alpha-SnO (P4/nmm) by r²SCAN+rVV10 => theoretical electronic band gap 0.00 eV; vs experimental value: band gap = 0.7 eV
cubic FeCrTe (#216) by DFT-PBEsol => theoretical electronic band gap 0.00 eV
PdK₂I₆ (Fm3̄m), start: HSE06 by GW (G0W0@HSE06) => theoretical electronic band gap 1.03 eV
orthorhombic GeTe<sub>2</sub> (#72) by DFT-HSE06 => theoretical electronic band gap 0.00 eV; vs experimental value: GeTe2 (amorphous): optical gap = 0.85 eV (film, as-deposited, 100 nm thick, Tauc plot)
AgI8Br (P1) by DFT-HSE06 => theoretical electronic band gap 1.53 eV
Heusler Co2FeGe (Fm-3m) by DFT-PBE => theoretical electronic band gap 0.00 eV
LiAsO3 (R-3) by DFT-r2SCAN => theoretical electronic band gap 4.27 eV
SrCuMnF7 (C2/c) by DFT-HSE06 => theoretical electronic band gap 2.86 eV
cubic CoSb<sub>3</sub> (#204) by DFT-r2SCAN => theoretical electronic band gap 0.43 eV; vs experimental value: band gap = 0.2 eV (skutterudite, approximate)
tetragonal CuAlSiSe<sub>4</sub> (#82) by DFT-HSE06 => theoretical electronic band gap 3.02 eV
CZGS (No. 112) by DFT-HSE06 => theoretical electronic band gap 1.01 eV; vs experimental value: Cu2ZnGeS4 (phase not stated): band gap = 2.15 eV
hollandite-type RbCr<sub>4</sub>O<sub>8</sub> by DFT-PBE => theoretical electronic band gap 0.00 eV